Benchmark for K2AgVSe4 (Fddd)

Volume
- lab: 28.67 Å³/atom (diffraction)
- calculated, r2SCAN+rVV10: 28 Å³/atom
- calculated, PET-OMat-S+D3(BJ) (machine-learned potential): 27.43 Å³/atom
- calculated, PBEsol: 27.66 Å³/atom
- calculated, SevenNet-0 (machine-learned potential): 30.5 Å³/atom
- calculated, PBE: 30.2 Å³/atom
- calculated, AM05: 29.13 Å³/atom
- calculated, PET-OMat-S (machine-learned potential): 30.21 Å³/atom
- calculated, r2SCAN: 29.14 Å³/atom